Ba3P6O6N8 (P-3): theory against experiment

Volume. Calculations give 12.93 Å³/atom with r²SCAN+rVV10, 12.96 Å³/atom with DFT (PBEsol), 12.95 Å³/atom with r²SCAN0, 13.36 Å³/atom with MACE-MPA-0 (machine-learned potential), 13.13 Å³/atom with r2SCAN meta-GGA, 13.54 Å³/atom with SevenNet-0 (machine-learned potential) and 13.15 Å³/atom with HSE06 hybrid DFT. In the lab it is 13.03 Å³/atom (297 K, diffraction).

Lattice constant a. Calculations give 7.412 Å with HSE06 hybrid DFT and 7.409 Å with DFT (PBEsol). Measurements give 7.402 Å (297 K, diffraction).

Lattice constant c. Calculations give 6.318 Å with DFT (PBEsol) and 6.359 Å with HSE06 hybrid DFT. In the lab it is 6.314 Å (297 K, diffraction).